Computed values

WC predicts that calcium disilicide in Fm-3m (remark: doubtful: it includes the strain energy of another functional's geometry) has a relative energy E_rel (reference: R-3m structure) of 854.1 meV/atom.
DFT-PBE gives rock salt scandium antimonide an average volume per atom of 25.5 Å^3/atom. Experiment gives it a volume of 25.05 Å³/atom (diffraction).
vdW-DF-cx predicts that Co₂HfSi₂ in I4/mmm has a D(E) averaged from about 0.4 eV below to about 0.4 eV above EF of 0.552 states/eV per atom.
GW (G₀W₀@PBE) gives half-Heusler hafnium nickel tin (+1.2% (001) biaxial strain) a calculated electronic band gap of 0.85 eV. Experiment gives HfNiSn (F-43m) a band gap of 0.49 eV (roughly, above 200 K, from the activation of conduction, on a single crystal).
DFT (r2SCAN) predicts that D019 Ni₃Zr has a calculated electronic band gap of 0.00 eV.
DFT (r2SCAN) predicts that antifluorite sodium selenide has an average volume per atom of 26.1 Å^3/atom. As measured, it has a volume of 26.31 Å³/atom (diffraction).
DFT-PBEsol gives ordered Ge₀.₅Si₀.₅C in R3m (-1.2% (11-20) biaxial strain) a cell length c of 15.96 angstrom, a crystal density of 4.579 g/cm³, a ⟨dNN⟩ of 1.750 angstrom, a shortest bond length from C to its first coordination sphere of 1.571 angstrom, a distance from carbon to the furthest atom in its first coordination sphere of 1.571 angstrom and a strain perpendicular to the (11-20) plane of 0.360 %.
DFT (LDA) gives CdBeSSe in P3m1 a Debye temperature from elastic constants of 299.8 K.
hybrid DFT (HSE06) predicts that SrMg2Bi2 in P-3m1 has a calculated electronic band gap of 1.12 eV.
CHGNet 0.3.0 (machine-learned potential) predicts that hexagonal WC in P-6m2 (+1.5% biaxial strain in the (10-10) plane) has an average volume per atom of 10.8 Å^3/atom. When unstrained WC (P-6m2) is measured, the volume is 10.38 Å³/atom (diffraction).
SevenNet-l3i5 (machine-learned potential) gives rock salt magnesium selenide in Fm-3m (shear strain of +5.4% between the [110] and [001] directions) an E_strain of 7.054 meV/atom and a shear component of the stress tensor of 2.027 GPa.
CHGNet 0.3.0 (machine-learned potential) gives Sr in Im-3m an average volume per atom of 54.0 Å^3/atom. In experiments on Sr (Fm-3m), the volume is 56.32 Å³/atom (diffraction).
PET-OMAD-S (machine-learned potential) predicts that rock salt lanthanum phosphide in Fm-3m has an average volume per atom of 26.9 Å^3/atom. Experiment gives LaP (Fm-3m) a volume of 27.34 Å³/atom (diffraction).
DFT-PBEsol predicts that trigonal yttrium oxysulphide has a bulk modulus of 128 GPa.
GFN1-xTB (tight binding) gives anatase titanium dioxide (remark: doubtful) a CBM effective mass of 1.04 m_0. Measurements on it find an electron mass of 1 m_e (anatase, single crystal).
DFT-PBEsol predicts that TiRu₂Ta in P4/mmm has a direction-averaged ρλ of 9.536 10⁻¹⁶ Ω m², an ab-plane ρ × λ of 9.854 10⁻¹⁶ Ω m², a ρλ figure of merit for c-axis transport of 8.957 10⁻¹⁶ Ω m², a Poisson's ratio νH in the Hill approximation of 0.356, a polycrystalline longitudinal sound velocity of 5.475 km/s and a transverse elastic wave velocity in the polycrystal of 2.587 km/s.
DFT-PBE gives TaIrCo2 in P4/mmm an E_f of -0.39 eV atom⁻¹.
rSCAN predicts that alpha-germanium telluride in R3m (-1% (0001) biaxial strain) has a calculated smallest valence-to-conduction band gap at the same k-point of 0.903 eV.
DFT-PBEsol predicts that Pt₂Al₃ in P-3m1 (-1.5% (0001) biaxial strain) has an ab-plane electron-phonon resistivity at 300 K of 5.116 μΩ cm, a phonon-limited electrical resistivity ρc at 300 K of 8.958 μΩ cm, an electron-phonon coupling parameter of 0.165 and an electron mean free path (EMFP) at 300 K of 30.77 nm.
DFT (LDA) gives B2 RuGa (-1% (110) biaxial strain) a min. optical phonon freq. at Γ (imag. as negative) of 222.6 cm^-1.
HSE06@PBE predicts that GaBP₂ in P3m1 (+2.4% (0001) biaxial strain) has a calculated smallest valence-to-conduction band gap at the same k-point of 1.572 eV.
DFT (r2SCAN) gives YCdGe in P6₃/mmc an average volume per atom of 22.2 Å^3/atom.
B3LYP predicts that hexagonal diamond Si in P63/mmc (+3% biaxial strain in the (10-10) plane, other dimensions held) has a calculated electronic band gap of 1.49 eV. Experiment gives unstrained Si (4H, P63/mmc) an optical gap of 1.2 eV (single crystal).
DFT-PBEsol predicts that wurtzite cadmium selenide (under 2 GPa pressure) has an a-axis lattice constant of 4.256 angstrom, a cell length c of 6.953 angstrom, a crystal density of 5.826 g/cm³, a ⟨dNN⟩ of 2.606 angstrom, a shortest bond length from Se to its first coordination sphere of 2.606 angstrom and a distance from selenium to the furthest atom in its first coordination sphere of 2.610 angstrom. In the lab, CdSe (P63mc) at ambient pressure shows a = 6.05 Å and a density of 5.74 g/cm³ (300 K).